Mo2S3 (P21/m) | BEEF-vdW | net spin moment 0.00 μ_B/atom
MnCu6La4S10 (P-1) | r²SCAN+rVV10 (remark: in its own antiferromagnetic order) | net spin moment 0.00 μ_B/atom
In2Zn2S5 (R3m) | r2SCAN meta-GGA | cell length c 45.757 Å; vs expt.: a = 3.85, c = 46.27 Å (diffraction)
Mn2CaO4 marokite | DFT-LDA | calculated minimum direct energy gap 1.11 eV
BiTeI (P3m1) | HSEsol | formation energy per atom -0.39 eV atom⁻¹; vs expt.: formation enthalpy = -82.58 kJ/mol (298 K, EMF data of Aliev and Babanly 2008)
rock-salt HfC | r2SCAN meta-GGA | formation energy per atom -1.09 eV atom⁻¹; vs expt.: formation enthalpy = -219 kJ/mol, or -1.13 eV/atom (NaCl type)
ordered Ba0.6Sr0.4TiO3 (C2/m) | MS2 | calculated band gap 2.13 eV; vs expt.: Ba0.6Sr0.4TiO3 (alloy, Pm-3m): optical gap = 3.1 eV (ceramic, UV-vis absorption)
Sn2P2Se6 (P21/c) | revPBE (remark: it relaxed far from the starting structure) | formation energy per atom -0.21 eV atom⁻¹
double perovskite NbInCa2O6 | HSEsol | calculated band gap 5.20 eV
WMnO4 (P2/c) | optB88-vdW | isotropic modulus of rigidity 57.7 GPa | isotropic modulus of elasticity E 151 GPa | Poisson's ratio of a randomly oriented polycrystal 0.308 | c11 189 GPa | c12 87.2 GPa | c13 101 GPa
perovskite NiKF3 (Pm-3m) | PBEsol, at 300 K with vibrations, on the crystal relaxed again in that | volume 12.8 A^3/atom
triclinic WCuO4 | r²SCAN0 | formation energy per atom -1.83 eV atom⁻¹; vs expt.: formation enthalpy = -1105 kJ/mol (298 K)
NaCl-type BaSe, structure relaxed with r2SCAN+rVV10 | G0W0@r²SCAN | calculated minimum direct energy gap 3.77 eV; vs expt.: smallest direct gap = 3.66 eV (NaCl structure, 2 K, at X)
β-MoMgO4 | BEEF-vdW | lattice parameter along the a axis 10.447 Å | cell length b 9.466 Å | cell length c 7.123 Å | angle β between lattice vectors a and c 106.23 °
olivine-type ZnTm2S4, r2SCAN-optimized structure | LAK (remark: 4f levels left out) | calculated band gap 3.06 eV; vs expt.: band gap = 3.6 eV (olivine type)
orthorhombic SnCaO3 | DFT (PBEsol) | formation energy per atom -2.34 eV atom⁻¹